With r²SCAN, we obtain for tetragonal ZnTiN2 (space group #122) ((001) plane strained biaxially by +4.5%, remaining dimensions unchanged) a computed band gap of 2.1 eV.
Calculations on V2Ni4AlGa5 (space group I4/mmm) with GGA-PBEsol yield a computed band gap of 0.0 eV.
Calculations on tetragonal ScPd2Cu (space group #123) with HSE12s yield a computed band gap of 0.0 eV.
With GGA-PBEsol, we obtain for tetragonal Zn2GeS4 (space group #121) a computed band gap of 2.3 eV.
With HSE, we obtain for tetragonal Cs2LiAuF6 (space group #139) ([110], [001] shear strain component = +6.75%) a computed band gap of 3.7 eV.
With r²SCANh, we obtain for trigonal AcScTeO6 (space group #149) ([0001] axis strained uniaxially by +1%) a computed band gap of 4.6 eV.
With DD-PBE0, we obtain for CsRbBr2 (space group P-6m2) a computed band gap of 7.0 eV.
Calculations on hexagonal LuInGa (space group #187) with HSE yield a computed band gap of 0.0 eV.
With LDA, we obtain for orthorhombic TiRhSi (space group #62) a computed band gap of 0.0 eV.
With HSE, we obtain for tetragonal TaRu5Si4 (space group #123) (at 8 GPa) a computed band gap of 0.0 eV.
When unstrained NiSi (Pnma) is measured, the band gap is 0 eV (a metal, no gap). With LDA, we obtain for MnP-type NiSi (-1% equibiaxial strain in (100)) a computed band gap of 0.0 eV.
As measured, unstrained BaMoO4 (scheelite, I41/a) has an optical gap of 4.5 eV (powder, ball-milled 5 h at 500 rpm, crystallite size 24 nm, UV-Vis absorption). With HSE, we obtain for scheelite-type BaMoO4 ([100] axis strained uniaxially by +0.8%) a computed band gap of 5.6 eV.
Calculations on orthorhombic IrAl7 (space group #47) with LDA yield a computed band gap of 0.0 eV.
In experiments on unstrained SnO2 (tetragonal, P42/mnm), the band gap is 3.6 eV. Calculations on cassiterite (SnO2) ([001], [110] shear strain component = +4.5%) with GGA-PBEsol yield a computed band gap of 0.9 eV.
Calculations on monoclinic Rb2NaRhI4Br2 (space group #12) (at 4 GPa) with HSE yield a computed band gap of 1.8 eV.
With GGA-PBEsol, we obtain for monoclinic Zr2CoNi (space group #11) (at 8 GPa) a computed band gap of 0.0 eV.
Calculations on orthorhombic Cd3ZnTe3S (space group #25) ([001] axis strained uniaxially by -2%) with mBJ yield a computed band gap of 1.6 eV.
With LDA, we obtain for orthorhombic Y2CuAg (space group #38) a computed band gap of 0.0 eV.
With HSEsol, we obtain for Sr3ZrAl2O9 (space group P-3m1) a computed band gap of 0.0 eV.
With optB88-vdW, we obtain for monoclinic Y2HfN2 (space group #12) a computed band gap of 0.0 eV.
With LDA, we obtain for tetragonal AgScI4 (space group #82) (at 3 GPa) a computed band gap of 2.1 eV.
With rMGGAC, we obtain for orthorhombic TlTeS (space group #63) (at 4.5 GPa) a computed band gap of 0.0 eV.
Calculations on tetragonal CuPdAs (space group #129) with HISS yield a computed band gap of 0.0 eV.
With r²SCAN, we obtain for monoclinic ordered W0.5Mo0.5Si (space group #11) a computed band gap of 0.0 eV.
With r²SCANh, we obtain for rhombohedral SrZrN2 (space group #166) a computed band gap of 1.1 eV.
With HSE, we obtain for rhombohedral LaInTe2 (space group #160) ([11-20] axis strained uniaxially by +2%) a computed band gap of 1.0 eV.
Calculations on TiPt3S8 (space group P-3m1) with HSEsol yield a computed band gap of 0.6 eV.
Calculations on trigonal Na3IF2 (space group #164) with HSE yield a computed band gap of 2.2 eV.
Calculations on trigonal Ag2ZrP2 (space group #164) with OFR2 yield a computed band gap of 0.0 eV.
With MGGAC, we obtain for monoclinic Ba3Sr3S2Se4 (space group #8) a computed band gap of 2.9 eV.
With HSEsol, we obtain for rhombohedral HgCd4STe4 (space group #160) (cell parameters taken from HgZn4STe4) a computed band gap of 0.7 eV.
With optB88-vdW, we obtain for CaWO4 (space group I41/a) (-2% uniaxial strain along [001]) a computed band gap of 3.8 eV.